Compound  Space group  System  Functional  Remark  Volume [Å³ per atom]  experiment
BaSbS2F  P21/c  -  r²SCAN+D3(BJ)-ATM  -  25.6  -
Ta5Mn4Co  P4/mmm  -  GGA-PBEsol  -  13.9  -
zirconium diselenide (ZrSe2)  R3m  -  HSE06+D3(BJ)  -  23.8  -
Ni2Mo3O8  P63mc  (0001) plane strained biaxially by -1%  r²SCAN  doubtful: this method may have relaxed the cell to another structure than the given one  11.1  -
CsCl-type RhIn  Pm-3m  -  WC  -  16.4  volume 16.32 Å³/atom (diffraction)
Mo2WRu4Co  C2/m  -  PET-MAD-S 1.6 (machine-learned potential)  -  14.0  -
LuPd3B  Pm-3m  -  PET-OMat-S (machine-learned potential)  -  15.6  volume 13.68 Å³/atom (diffraction)
ScTi3N4  P63/mmc  -  HSE  -  9.7  -
Sc2In2AlN5  R3m  -  PET-OMAD-S (machine-learned potential)  -  11.1  -
C4H7I2NS2  Cc  at 2.5 GPa  r²SCAN+D3(BJ)  -  12.9  C4H7I2NS2 (Cc) at ambient pressure: volume 15.58 Å³/atom (293 K, diffraction)
HfW2S8  P-3m1  -  HSE06+D3  doubtful: it relaxed to a cell whose proportions differ from the given one's by over 8%  27.5  -
molybdenum diselenide (MoSe2)  C2/m  (100) plane strained biaxially by +2.25%  vdW-DF2  -  24.1  -
MgBeMn2Te4  Cm  +1.5% uniaxial strain parallel to [010]  GGA-PBEsol  -  28.3  -
Hg3Zn3Se4Te2  P3m1  -1.5% uniaxial strain along [0001]  MACE-MPA-0+D3(BJ) (machine-learned potential)  -  27.8  -
WRu5Al4  P4/mmm  -  GGA-PBEsol  -  13.5  -
Sc6FeAg2  Amm2  (010) plane strained biaxially by +1.6%  GGA-PBEsol  -  20.2  -
smithsonite (zinc carbonate)  -  -  vdW-DF2  -  10.2  volume 9.39 Å³/atom (diffraction)
Nb3Mn5Co3Al  P3m1  -  PET-OMat-S (machine-learned potential)  -  12.8  -
AuVF6  R-3  -  r²SCAN  -  13.7  -
Cs5CoSeO2  P4/mmm  -  PET-OMat-S (machine-learned potential)  -  38.0  -
Cs4PtO4  C2/m  -  r²SCAN  -  24.4  -
TiMnIrRu  F-43m  -  GGA-PBEsol  -  13.8  -
MnRh2Al  P4/mmm  -  r²SCAN  -  13.5  -
PbSi6CGe6  Cm  -  PET-OMAD-S (machine-learned potential)  -  20.2  -
Zn3SbI3  Pm  -  PET-OMat-S (machine-learned potential)  -  35.9  -
cuprous telluride (Cu2Te)  Cmcm  -  r²SCAN+D4+SOC  -  19.5  -
FrAgCu2S2  C2/m  C2/m-ordered, unlike-pair fraction 67%  r²SCAN  -  29.6  -
Ta2HfSiC4  P3m1  -  PET-OMat-S (machine-learned potential)  -  13.7  -
Ag2CdGeSe3Te  Cm  -  HSE  -  28.0  -
In4CuO7  C2/m  -  r²SCAN  -  13.6  -
Y3Zn2Ga  P-3m1  -  GGA-PBEsol  -  21.9  -
Ti3Cu2In3  P-62m  (0001) plane strained biaxially by -0.8%  HSE  -  17.2  -